Within r²SCAN, the (100) face of tetragonal NbVB (niobium vanadium boride) in I4/mmm (8.2-Å-thick slab) is found to have a work function Φ of 3.97 eV. Within r²SCAN, the (010) surface of Hf2Zr2NbN5 in Imm2 (6.8 Å film) is found to have a work function Φ of 2.16 eV. Within PBEsol, the (110) face of monoclinic Ba$_{3}$Zn$_{4}$Ge$_{2}$ (barium zinc germanide) in C2/m (8.2-Å-thick slab) is found to have a work function Φ of 3.17 eV. The (001) face of orthorhombic PtBi$_{2}$ intermetallic in Pnnm (10.4-Å-thick slab) was studied in HSE06, where its work function Φ equals 4.47 eV. The (311) surface of L12 TiPt3 in Pm-3m (5.9 Å film) was studied in r²SCAN, where its work function Φ equals 4.84 eV. Experimentally, TiPt3 (Pm-3m) has a work function of 5.02 eV (single crystal, (111) face, ultraviolet photoelectron spectroscopy). Within vdW-DF-C09, the (110) face of tetragonal ScPt$_{5}$Zn$_{4}$ intermetallic in P4/mmm (4.1-Å-thick slab) is found to have a work function Φ of 4.46 eV. The (001) face of cubic ReTe$_{2}$ (rhenium telluride) in Pa-3 (9.8-Å-thick slab) was studied in r²SCAN, where its work function Φ equals 4.72 eV. Within r2SCAN+rVV10+SOC, monoclinic Hf$_{4}$ZrC$_{2}$N$_{3}$(100) in C2/m (9.3-Å-thick slab) is found to have a work function Φ of 3.89 eV. The (110) surface of RuNi4Al5 in P4/m (13.6 Å film) was studied in LDA, where its work function Φ equals 4.00 eV. A (110) film of Ir4Co5 (about 11 Å thick ({100} on the underlying cubic axes)) was studied in HSE06 (remark: doubtful), where its work function Φ equals 4.57 eV. rhombohedral Sn$_{2}$Si$_{7}$C(11-20) in R3m (5.8-Å-thick slab) was studied in LDA, where its work function Φ equals 4.90 eV. Within r²SCAN, the (110) face of tetragonal Rh$_{4}$Pt$_{5}$Zn intermetallic in P4/mmm (5.8-Å-thick slab) is found to have a work function Φ of 5.31 eV.